Computed values

| Crystal | Symmetry | Theory | Volume [Å3/atom] | observed |
|---|---|---|---|---|
| rocksalt magnesium sulfide | Fm3̄m, cubic | DFT-LDA | 17 | volume = 17.61 Å³/atom (diffraction) |